{"compound": "MgAl2Ge2N4", "space_group": "P-3m1", "method": "DFT (r2SCAN)", "volume [Å³/atom]": 13}
{"compound": "tetragonal Ge2Mn", "space_group": "I4/mcm, #140", "method": "DFT (r2SCAN)", "volume [Å³/atom]": 15}
{"compound": "tetragonal AcAs2Ni2", "space_group": "I4/mmm, #139", "method": "DFT (r2SCAN)", "volume [Å³/atom]": 18}
{"compound": "ilmenite-type magnesium metagermanate", "measured": "volume 9.67 Å³/atom (diffraction)", "method": "DFT (r2SCAN)", "volume [Å³/atom]": 10}
{"compound": "monoclinic Ca5LiO9V3", "space_group": "Cm, #8", "method": "hybrid DFT (HSE06)", "volume [Å³/atom]": 12}
{"compound": "tetragonal Cd14Te16Ti", "space_group": "P-421m, #113", "method": "r²SCAN+rVV10", "volume [Å³/atom]": 35}
{"compound": "trigonal NiPb3Pt", "space_group": "P-3m1, #164", "system": "no spin", "method": "DFT (r2SCAN)", "volume [Å³/atom]": 23}
{"compound": "monoclinic HfLu3O12V4", "space_group": "P21/m, #11", "method": "DFT (r2SCAN)", "volume [Å³/atom]": 11}
{"compound": "orthorhombic AlGa2InO6", "space_group": "Pna21, #33", "method": "DFT (r2SCAN)", "volume [Å³/atom]": 11}
{"compound": "triclinic Ag16Hg6LiO32RuSi8", "space_group": "P1, #1", "method": "DFT (r2SCAN)", "volume [Å³/atom]": 14}
{"compound": "monoclinic B2BeN4Si", "space_group": "Pc, #7", "method": "hybrid DFT (HSE06)", "volume [Å³/atom]": 7}
{"compound": "CdZnTe2", "space_group": "R3m", "method": "HSE06+D3", "volume [Å³/atom]": 30}
{"compound": "monoclinic CuRbS3Zr", "space_group": "P21/m, #11", "method": "DFT (r2SCAN)", "volume [Å³/atom]": 24}
{"compound": "A15 IrMo3", "method": "DFT (r2SCAN)", "volume [Å³/atom]": 15}
{"compound": "monoclinic EuO4Sb", "space_group": "P21/c, #14", "method": "DFT (r2SCAN)", "volume [Å³/atom]": 13}
{"compound": "cubic KNa7", "space_group": "Fm-3m, #225", "method": "DFT (r2SCAN)", "volume [Å³/atom]": 42}
{"compound": "rhombohedral Gd3LuO14Ti4", "space_group": "R-3m, #166", "method": "DFT (r2SCAN)", "volume [Å³/atom]": 12}
{"compound": "rhombohedral Au4C2Ti3", "space_group": "R-3m, #166", "method": "DFT (r2SCAN)", "volume [Å³/atom]": 14}
{"compound": "Be4TeSe3", "space_group": "R3m", "method": "r²SCAN+rVV10", "volume [Å³/atom]": 18}
{"compound": "orthorhombic AgS", "space_group": "Pnnm, #58", "method": "r²SCAN+rVV10", "volume [Å³/atom]": 22}
{"compound": "Bi3Mo4As3Te8", "space_group": "P3", "method": "r²SCAN+rVV10", "volume [Å³/atom]": 29}
{"compound": "monoclinic F7SrTa", "space_group": "P21/m, #11", "method": "DFT (r2SCAN)", "volume [Å³/atom]": 13}
{"compound": "monoclinic AsCo2Sn", "space_group": "P21/c, #14", "method": "r²SCAN+rVV10", "volume [Å³/atom]": 14}
{"compound": "orthorhombic CsCuNd2SSe3", "space_group": "Cmcm, #63", "method": "hybrid DFT (HSE06)", "volume [Å³/atom]": 29}
{"compound": "tetragonal La2MoO6", "space_group": "I41/acd, #142", "measured": "La2MoO6 (I-42m): volume 14.85 Å³/atom (diffraction)", "method": "DFT (r2SCAN)", "volume [Å³/atom]": 15}
{"compound": "Na2Sr3LaCuZn4Si5", "space_group": "P63mc", "method": "r²SCAN+rVV10", "volume [Å³/atom]": 22}
{"compound": "Ca7La16ZnSn8O48", "space_group": "P-1", "method": "hybrid DFT (HSE06)", "volume [Å³/atom]": 14}
{"compound": "hexagonal Al3CuTaW", "space_group": "P63mc, #186", "method": "DFT (r2SCAN)", "volume [Å³/atom]": 14}
{"compound": "rhombohedral Al2N2Sc3", "space_group": "R-3m, #166", "method": "DFT (r2SCAN)", "volume [Å³/atom]": 15}
{"compound": "hexagonal BaSe6Ta3", "space_group": "P-62m, #189", "method": "r²SCAN+rVV10", "volume [Å³/atom]": 26}
{"compound": "InAs5O9", "space_group": "P-3", "method": "r²SCAN+rVV10", "volume [Å³/atom]": 17}
{"compound": "tetragonal Ag8Al15Cu8S32Sb", "space_group": "P-4, #81", "method": "r²SCANh", "volume [Å³/atom]": 20}